First-principles data

formula	space group	observed	method	volume [Å3/atom]
ThRhH5	P-6m2	-	DFT-r2SCAN	8.6
AcAl₃S₆	R3, No. 146	-	DFT-r2SCAN	22.4
As₄Cs₃Ga₃O₁₂	P4̄3m, No. 215	-	r2SCAN+rVV10	22.3
GaO₂Rb	P6̄2c, No. 190	-	DFT-r2SCAN	20.7
L1₁-ordered CuPt	-	-	DFT-r2SCAN	13.7
O₅Pb₄Zn	I4̄, No. 82	-	DFT-r2SCAN	18.8
BrClCs₂F₂	Cmmm, No. 65	-	DFT-r2SCAN	29.9
GeMgO₃	R32, No. 155	GeMgO3 (C2/c): volume 10.88 Å³/atom (293 K, diffraction)	DFT-r2SCAN	9.6
AcBr₃	P6₃/m, No. 176	volume 33.06 Å³/atom (diffraction)	r2SCAN+rVV10	33.3
B₂Hf₃N₂	P6̄m2, No. 187	-	DFT-r2SCAN	10.9
Be₂F₃H₂K	P31m, No. 157	-	r2SCAN+rVV10	11.8
AlGeHLa	P4/nmm, No. 129	-	DFT-PBEsol	17.3
CsPt2AuTe4	Cmmm	-	DFT-PBE	40.9
GeLiRhSc	F4̄3m, No. 216	-	DFT-PBEsol	14.6
P₂Rh₂Yb	I4/mmm, No. 139	-	DFT-r2SCAN	15.3
AuLiSb₂Sr₂	P6̄m2, No. 187	-	DFT (LDA)	26.1